DFT results

DFT (LDA) predicts that CoCu (space group P-6m2) (-1% uniaxial strain along [11-20]) has an average DOS within approximately ±0.2 eV of the Fermi level of 1.026 states/eV per atom, an avg. Fermi velocity v_F of 3.165 10⁵ m/s, a spin polarization P close to the Fermi level of -67.88 %, a largest local spin magnetic moment μ_spin of 1.545 Bohr magnetons, a strain energy per atom of 0.756 meV per atom and an applied uniaxial stress (σ > 0 for tension) of -2.592 GPa.
DFT (LDA) gives rhombohedral Sb2Se3 (space group R-3m) an atomic volume of 25.3 Å³/atom. Experimentally, Sb2Se3 (Pnma) has a volume of 27.09 Å³/atom (diffraction).
LAK predicts that Na2TaNbO6 (space group Pmm2) has a computed E_g (direct) of 2.783 eV.
MACE-MPA-0 (machine-learned potential) gives ScCuS2 (space group P3m1) (-1.6% uniaxial strain along [0001]) an atomic volume of 18.2 Å³/atom. When unstrained ScCuS2 (P3m1) is measured, the volume is 18.40 Å³/atom (diffraction).
DFT-PBE predicts that FeAu2Ni (space group P4/mmm) has an enthalpy of formation of 0.10 eV per atom.
r²SCAN+rVV10 gives Fe2Pt3 (space group R-3m) (ferromagnetically ordered) a net magnetization of 1.33 μB/atom.
DFT-PBE predicts that Ag2CoSn (space group P4/nmm) (remark: doubtful: it includes the strain energy of another functional's geometry) has an enthalpy of formation of 0.23 eV per atom.
MACE-MPA-0+D3(BJ) (machine-learned potential) gives InF3 (space group Pm-3m) an atomic volume of 18.4 Å³/atom. Experiment gives InF3 (R-3c) a volume of 15.19 Å³/atom (diffraction).
DFT-PBEsol gives TaVN2 (space group P4/mmm) (at a pressure of 5 GPa) a computed electronic band gap of 0.00 eV.
DFT-PBEsol gives Mg2FeVO6 (space group P4/mmm) an enthalpy of formation of -1.95 eV per atom.
SevenNet-l3i5 (machine-learned potential) gives Ta2NbP3 (space group P-62m) an enthalpy of formation of -0.98 eV per atom.
DFT-PBEsol gives YScGaN3 (space group Cm) (-2% biaxial strain in the (001) plane) an atomic volume of 11.5 Å³/atom.
DFT-r2SCAN gives stannite CuZn2GaS4 a CBM effective mass of 0.19 m₀.
DFT (LDA) gives TiSi2O6 (space group C222) (remark: doubtful) a CBM effective mass of 3.07 m₀.
HSE06@PBE gives alpha-Ga2O3 (space group R-3c) (-0.5% biaxial strain in the (11-20) plane) a computed electronic band gap of 4.03 eV. As measured, unstrained Ga2O3 (α, corundum, R-3c) has a band gap of 5.1 eV.
MACE-MPA-0 (machine-learned potential) gives Ag5PdSn2 (space group Pmm2) (remark: without LO-TO splitting) a highest Γ-point phonon frequency of 139 cm-1.
GLLB-SC gives InAlN2 (space group P3m1) (+2% biaxial strain in the (10-10) plane) a computed electronic band gap of 1.71 eV. When Al0.5In0.5N (alloy, wurtzite, P63mc) is measured, the optical gap is 2.56 eV (film, sputtered on sapphire, degenerate n-type 10^20-10^21 cm-3, Burstein-Moss shifted).
HSE06+D4 predicts that InGaO3 (space group Cm) has a computed electronic band gap of 3.08 eV. When InGaO3 (β-Ga2O3 type, C2/m) is measured, the band gap is 3.3 eV (approximate).
revPBE predicts that Ru3NiSi4 (space group Pm) has an atomic volume of 13.6 Å³/atom.
DFT-PBE gives La2YScO6 (space group P3m1) a harmonic mean of the directional hole effective masses of 2.704 m₀.
HSE06@PBE predicts that wurtzite ZnO (space group P63mc) has a computed electronic band gap of 2.57 eV. As measured, it has a band gap of 3.35 eV (wurtzite, 300 K, direct).
MACE-MPA-0+D3(BJ) (machine-learned potential) predicts that Li3TaNb2O9 (space group Cm) has an atomic volume of 12.7 Å³/atom.
DFT-r2SCAN gives a sheet of CrCl3 (on the lattice of CrBr3) (remark: without LO-TO splitting) a highest Γ-point phonon frequency of 357 cm-1.
MACE-MPA-0 (machine-learned potential) gives Pb2Mg3As2O2 (space group I4/mmm) an incompressibility of 60 GPa.
GLLB-SC gives LiNbO2 (space group P6_3/mmc) a CBM effective mass of 1.83 m₀.
PET-OMAD-S (machine-learned potential) gives BiAsO4 (space group P-4m2) a lowest Γ-point phonon frequency excluding acoustic modes (imaginary reported as negative) of -151.7 cm-1.
DFT (LDA) gives Pt4AgCuIn2 (space group P4/mmm) an average DOS within approximately ±0.2 eV of the Fermi level of 0.239 states/eV per atom.
MACE-MPA-0+D3(BJ) (machine-learned potential) gives Ba2CaTi3O9 (space group Cmmm) an atomic volume of 12.4 Å³/atom.
LAK gives TiWVN3 (space group Imm2) an atomic volume of 9.8 Å³/atom.
DFT-PBEsol predicts that TiSi (space group Cmmm) (+4.5% biaxial strain in the (010) plane) has a cell length a of 3.798 angstrom, a lattice parameter b of 3.799 angstrom, a c-axis length of 3.960 angstrom, a density of 4.415 g/cc, an average nearest-neighbor distance ⟨d_NN⟩ of 2.686 angstrom and a shortest bond length from Ti to its first coordination sphere of 2.686 angstrom. Measurements on unstrained TiSi (FeB type, Pnma) find a density of 4.34 g/cm³.
DFT (LDA) predicts that YScInN3 (space group P3m1) has an ε_∞ (isotropic average) of 9.566, a zero-frequency electronic refractive index (directional average) of 3.093 and a linear birefringence (e-ray index minus o-ray index) of -0.060.
DFT-PBE gives CsAuCuCl3 (space group Ama2) (+0.8% uniaxial strain along [100]) a computed electronic band gap of 1.13 eV.